Calculations on the molybdenum tungsten oxide MoWO6 (space group No. 38) (+0.8% (001) biaxial strain) with r2SCAN yield a calculated smallest direct gap of 1.659 eV. Calculations on Cd5Ge3O8 (space group No. 8) with HSE03 yield a calculated smallest direct gap of 1.817 eV. With WC, we obtain for a freestanding sheet of zirconium tin sulfide ZrSnS4 a calculated smallest direct gap of 0.774 eV. With RPBE, we obtain for cubic perovskite CsHgF3 (space group Pm-3m) (-1.2% biaxial strain in the (001) plane) a calculated smallest direct gap of 2.364 eV. Calculations on hexagonal WO3 (space group No. 191) (+4.5% shear, axes [11-20] and [1-100]) with GLLB-SC yield a calculated smallest direct gap of 2.603 eV. When unstrained WO3 (P21/c) is measured, the smallest direct gap is 3.5 eV (direct optical gap, photoelectrochemical). With PBEsol, we obtain for the magnesium cadmium telluride Mg3CdTe4 (space group No. 215) a calculated smallest direct gap of 1.662 eV. Measurements on Mg3CdTe4 (alloy, F-43m) find a band gap of 2.8 eV (film). Calculations on PbCaZrSnO6 (space group No. 216) with PBEsol yield a calculated smallest direct gap of 3.245 eV. With PBE0@PBE, we obtain for the indium gallium nitride InGa3N4 (space group No. 156) (+0.5% (0001) biaxial strain) a calculated smallest direct gap of 2.270 eV. As measured, InGa3N4 (alloy, P63mc) has a band gap of 2.55 eV (film, 105 nm, 295 K, optical transmission).